Simulation summary

| Crystal | Space group | System | experiment | Functional | V/N [Å³/atom] |
|---|---|---|---|---|---|
| FeCo2Ge | P4/mmm | - | - | MACE-MPA-0 (machine-learned potential) | 11.7 |
| TiSnS3Se | Pm | at 8 GPa | - | rVV10 | 19.7 |
| AgScO2 | P63/mmc | - | - | PET-OMat-S+D3(BJ) (machine-learned potential) | 13.8 |
| GaAsO4 | C2221 | - | GaAsO4 (P3121): volume 13.63 Å³/atom (293 K, diffraction) | AM05 | 15.7 |